First-principles data

DyMoC2 [Pnma, #62] / GGA-PBEsol / bulk modulus 217 GPa
orthorhombic dibarium silicate [Pnma, #62] / r²SCAN / average volume per atom 16.0 A^3/atom [experiment: volume 15.84 Å³/atom (diffraction)]
Y2CuSn6 [Cmmm, #65] / Eliashberg theory (on r²SCAN's linear response, with PBEsol's spin-orbit correction) / electronic heat capacity coefficient calculated with r2SCAN, after any correction for spin-orbit interaction 7.14 mJ/(mol K²) / superconducting transition temperature from anisotropic Eliashberg theory in r2SCAN, including any correction for spin-orbit coupling 0.0 K / r2SCAN e-ph coupling parameter λ (incl. SOC correction, if any) 0.31 / r2SCAN-based isotropic Migdal–Eliashberg critical temperature corrected for spin-orbit interaction where applicable 0.0 K / λ × mean-squared phonon energy 54.6 meV² / r2SCAN logarithmically averaged phonon energy ħω_log, with the spin-orbit coupling correction if any 11.6 meV
Cu2MgSiTe4 [I-42m], temperature: 300, bands: hse06, carriers: electrons, doping: 19 / strained cells' levels (r²SCAN, without spin-orbit coupling) / electron deformation potential 3.4 eV